LiAlSi₂ in Imm2 was studied in r²SCAN, where its average volume per atom equals 18 Å3/atom.
Within r²SCAN, Ba3LaTiV3O12 in R-3m is found to have an average volume per atom of 12 Å3/atom.
TiF3 in C2/c was studied in r2SCAN+U+rVV10, where its average volume per atom equals 13 Å3/atom. As measured, TiF3 (R-3c) has a volume of 14.53 Å³/atom (diffraction).
Within r²SCAN, Y4Ge in Pbcm is found to have an average volume per atom of 30 Å3/atom.